Computed values

SrTi2Ir3 (space group No. 123)
functional: vdW-DF3-opt2
density of electronic states g(E) within roughly 0.2 eV on either side of the Fermi level: 0.620 states/eV per atom

chalcopyrite ZnSiSb2
functional: TASK
mh* (harmonic average over directions): 0.152 m_e

RuPt2 (space group No. 164)
functional: LAK
density of electronic states g(E) within roughly 0.2 eV on either side of the Fermi level: 1.314 states/eV per atom
avg. Fermi velocity vF: 3.963 10⁵ m/s

CaTiPt2Al (space group No. 119)
functional: HISS
density of electronic states g(E) within roughly 0.2 eV on either side of the Fermi level: 0.570 states/eV per atom

BaSr3Mg2Sb3As (space group Cm)
functional: PBEsol
formation energy per atom: -0.96 eV atom⁻¹

cubic lanthanum dihydride
functional: HISS
volume per atom: 15.1 A^3/atom
observed: volume = 15.17 Å³/atom (diffraction)

FrCsRhF5 (space group No. 47)
functional: PBEsol
Voigt–Reuss–Hill shear modulus: 13.13 GPa
E_Hill: 33.50 GPa
Hill-averaged Poisson ratio: 0.276
longitudinal wave velocity of the polycrystalline aggregate: 2.845 km/s
shear sound speed (polycrystalline): 1.583 km/s
θD from the mean sound velocity: 187.5 K

MgZn2Se3 (space group P3m1)
functional: PBEsol
mh* (harmonic average over directions): 0.283 m_e
Voigt–Reuss–Hill shear modulus: 22.21 GPa
E_Hill: 59.08 GPa
elastic stiffness c11: 94.29 GPa
elastic stiffness c12: 42.02 GPa

Y4GaAs5 (space group No. 44)
functional: optB88-vdW
remark: doubtful: it includes the strain energy of another functional's geometry
formation energy per atom: -0.87 eV atom⁻¹

half-Heusler ZrRhSb, +1.5% (110) biaxial strain, out-of-plane dimension fixed
functional: r2SCAN
avg. NN distance rNN: 2.744 Å
shortest Rh nearest-neighbour distance: 2.742 Å
longest Rh–X distance (X = first-shell neighbor): 2.767 Å

LaAuGa6 (space group No. 123)
functional: PET-OMat-S (machine-learned potential)
Voigt–Reuss–Hill shear modulus: 27.25 GPa
E_Hill: 72.20 GPa
elastic stiffness c11: 88.06 GPa
elastic stiffness c12: 65.40 GPa
elastic stiffness c13: 46.40 GPa
elastic stiffness c33: 127.3 GPa

RbAuO2 (space group No. 12), using the KAuO2 cell parameters
functional: r2SCAN
median optical transition energy: 6.718 eV

L12 FePd3 (space group No. 221), P = 10 GPa
functional: HSE06
density of electronic states g(E) within roughly 0.2 eV on either side of the Fermi level: 0.348 states/eV per atom
electron spin polarization in an energy window around EF: -37.41 %
largest local magnetic moment (spin contribution): 3.809 Bohr magnetons
observed: FePd3 (Cu3Au type, Pm-3m) at ambient pressure: ordered moment = 2.72 μB (for Fe, ordered state)

CaSrGaSi (space group No. 38)
functional: optB86b-vdW
remark: doubtful
avg. Fermi velocity vF: 3.645 10⁵ m/s

TiMoC (space group No. 166)
functional: SevenNet-0 (machine-learned potential)
remark: doubtful: the cell is unstable against strain in DFT
Voigt–Reuss–Hill shear modulus: 65.33 GPa
E_Hill: 169.1 GPa
elastic stiffness c11: 251.9 GPa
elastic stiffness c12: 89.18 GPa
elastic stiffness c13: 87.20 GPa
elastic stiffness c33: 207.2 GPa

Ag3TlTiS4 (space group No. 215)
functional: LDA (VWN)
computed energy gap: 1.33 eV

ScSbSe (space group No. 139)
functional: WC
density of electronic states g(E) within roughly 0.2 eV on either side of the Fermi level: 0.085 states/eV per atom

In2Ga2AlAs3P2 (space group Cm)
functional: HSE06
remark: doubtful: it includes the strain energy of another functional's geometry
E_mix (ref. In2Ga2AlP5 and In2Ga2AlAs5, both Imm2): 7.251 meV per atom

Cd2Zn3S3Te2 (space group No. 8)
functional: HSE06
computed energy gap: 1.46 eV

NaLaTe2 (space group R-3m)
functional: PBEsol
computed energy gap: 1.41 eV

SrScAs (space group No. 129)
functional: r2SCAN
ρ × λ parallel to the c axis: 25.42 10⁻¹⁶ Ω m²

ZrRuIrAl (space group F-43m)
functional: r2SCAN
remark: doubtful: the gap is so narrow that the bands may be inverted
conduction-band effective mass: 0.11 m_e

Hf3TeSe (space group No. 63)
functional: LDA
density of electronic states g(E) within roughly 0.4 eV on either side of the Fermi level: 0.494 states/eV per atom

Y2Ir2In (space group No. 71), +1.5% biaxial strain parallel to (100)
functional: HSE06
remark: without LO-TO splitting
highest phonon wavenumber at q = 0 (without LO–TO splitting): 194 cm-1

Y3Zr (space group No. 221)
functional: MACE-MPA-0 (machine-learned potential)
formation energy per atom: 0.11 eV atom⁻¹

AuAg2Zn (space group P4/mmm), on the lattice of AuCu2Zn
functional: optB88-vdW
remark: without LO-TO splitting
highest phonon wavenumber at q = 0 (without LO–TO splitting): 272 cm-1

YHfZn2 (space group No. 123)
functional: MS-B86bl
formation energy per atom: -0.27 eV atom⁻¹

ZnO (space group P63mc), -0.5% biaxial strain in the (11-20) plane
functional: Tersoff (force field)
remark: without LO-TO splitting
highest phonon wavenumber at q = 0 (without LO–TO splitting): 679 cm-1

dicobalt silicide (Co2Si) (space group No. 189)
functional: LDA+SOC
net magnetic moment μ: 0.45 μB per atom

Ir2Cu2Ni (space group No. 166)
functional: PBEsol
remark: without LO-TO splitting
highest phonon wavenumber at q = 0 (without LO–TO splitting): 281 cm-1

SnSi4Ge2C (space group No. 8), -4.5% (001) biaxial strain, out-of-plane dimension fixed
functional: PBEsol
elastic strain energy: 53.15 meV per atom
mean in-plane stress σ∥ (positive = tensile): -11.17 GPa

GaAl6BN8 (space group No. 115), +2% biaxial strain parallel to (001)
functional: HSE06
computed energy gap: 4.22 eV